{"compound": "TiW2B6", "space_group": "#166", "method": "PBE", "average volume per atom [Å3/atom]": 8.7}
{"compound": "Bi2Te2Se", "system": "2D sheet, +1% biaxial strain in its plane", "method": "WC", "remark": "doubtful", "valence band maximum below the vacuum level [eV]": 6.21}
{"compound": "SnGe7", "space_group": "Pmm2", "system": "-0.8% biaxial strain in the (001) plane", "method": "PET-OMat-S (machine-learned potential)", "strain energy E_s [meV atom⁻¹]": 1.337, "average in-plane stress (σ_xx + σ_yy)/2 (tensile > 0) [GPa]": -1.015}
{"compound": "Ti2Co2GeSi", "space_group": "#31", "method": "vdW-DF-C09", "density of electronic states g(E) within roughly 0.4 eV on either side of the Fermi level [states/eV per atom]": 0.793}
{"compound": "RuNbO4", "space_group": "#65", "system": "+0.8% biaxial strain in the (100) plane", "method": "PBEsol", "average volume per atom [Å3/atom]": 11.1}
{"compound": "SnO2", "space_group": "#180", "method": "rev-vdW-DF2", "remark": "doubtful", "hole effective mass m_h* harmonically averaged over directions [mₑ]": 6.057}
{"compound": "Cr2PbGeI2", "system": "sheet, +1% biaxial strain in its plane", "method": "PBEsol", "largest local magnetic moment (spin contribution) [Bohr magnetons]": 3.634}
{"compound": "alpha-Hf", "system": "at 1.5 GPa", "method": "PBEsol", "cell parameter a [Å]": 3.142, "c-axis length [Å]": 4.975, "density ρ [g/cm^3]": 13.94, "mean NN distance [Å]": 3.079, "minimum distance from Hf to its nearest neighbors [Å]": 3.079, "maximum first-shell Hf–neighbour separation r_max [Å]": 3.142, "measured": "Hf (P63/mmc) at ambient pressure: a = 3.195 Å; Hf (hexagonal, P63/mmc) at ambient pressure: density = 13.31 g/cm³ (298 K)"}
{"compound": "MgS", "space_group": "#186", "system": "-2.25% biaxial strain in the (11-20) plane", "method": "PET-MAD-S 1.6+D3(BJ) (machine-learned potential)", "strain energy E_s [meV atom⁻¹]": 5.701, "average in-plane stress (σ_xx + σ_yy)/2 (tensile > 0) [GPa]": -1.711}
{"compound": "FePdCo2", "space_group": "#139", "system": "+2.4% biaxial strain in the (001) plane", "method": "WC", "net magnetic moment μ [μ_B/atom]": 1.63}
{"compound": "WNb3S8", "space_group": "#187", "system": "+1% biaxial strain in the (0001) plane", "method": "GFN1-xTB (tight binding)", "density of electronic states g(E) within roughly 0.4 eV on either side of the Fermi level [states/eV per atom]": 0.727, "strain energy E_s [meV atom⁻¹]": 1.914, "average in-plane stress (σ_xx + σ_yy)/2 (tensile > 0) [GPa]": 1.560}
{"compound": "SnSiO4", "space_group": "Cmmm", "method": "HSE06", "computed direct gap E_g,dir [eV]": 3.638}
{"compound": "Zn2SSe", "space_group": "P3m1", "system": "+2% biaxial strain in the (11-20) plane", "method": "AM05", "computed direct gap E_g,dir [eV]": 1.136}
{"compound": "ZrGeO4", "space_group": "#65", "method": "rigid-ion Morse (force field)", "average volume per atom [Å3/atom]": 11.1, "measured": "ZrGeO4 (I41/a): volume = 10.41 Å³/atom (diffraction)"}
{"compound": "InAlO3", "space_group": "R3c", "method": "HSE06", "computed bandgap [eV]": 3.87}
{"compound": "Hf2CoPtSi4", "space_group": "Pm", "system": "+4.5% biaxial strain in the (001) plane, other dimensions held", "method": "LDA", "mean NN distance [Å]": 2.490, "minimum distance from Hf to its nearest neighbors [Å]": 2.661, "maximum first-shell Hf–neighbour separation r_max [Å]": 3.237}
{"compound": "LaGdCuO4", "space_group": "I4mm", "system": "+1.5% biaxial strain in the (001) plane", "method": "PBE", "net magnetic moment μ [μ_B/atom]": 0.99}
{"compound": "Zn6S5Se", "space_group": "#115", "method": "PBEsol", "cell parameter a [Å]": 3.822, "c-axis length [Å]": 16.19, "density ρ [g/cm^3]": 4.434, "mean NN distance [Å]": 2.332, "minimum distance from S to its nearest neighbors [Å]": 2.325, "maximum first-shell S–neighbour separation r_max [Å]": 2.326}
{"compound": "GaAlN2", "space_group": "#156", "system": "-1.2% biaxial strain in the (0001) plane", "method": "PBE", "computed bandgap [eV]": 2.60}
{"compound": "Sn3GeO8", "space_group": "#12", "method": "PBE0@PBE", "computed bandgap [eV]": 3.03}
{"compound": "RuCo3Ag2", "space_group": "#47", "system": "on the lattice of RuCo3Ni2", "method": "WC", "density of electronic states g(E) within roughly 0.2 eV on either side of the Fermi level [states/eV per atom]": 1.044, "spin polarization P close to the Fermi level [%]": -34.44, "largest local magnetic moment (spin contribution) [Bohr magnetons]": 1.533}
{"compound": "Al2Ga2P3As", "space_group": "#6", "system": "at 0.5 GPa", "method": "PBEsol", "hole effective mass m_h* harmonically averaged over directions [mₑ]": 0.300}
{"compound": "β-Hg2MoO4", "space_group": "#14", "method": "LDA", "remark": "doubtful", "effective mass of electrons [mₑ]": 1.00}
{"compound": "TiHf2NbC4", "space_group": "C2/m", "system": "+0.8% biaxial strain in the (100) plane", "method": "PBEsol", "average volume per atom [Å3/atom]": 11.5}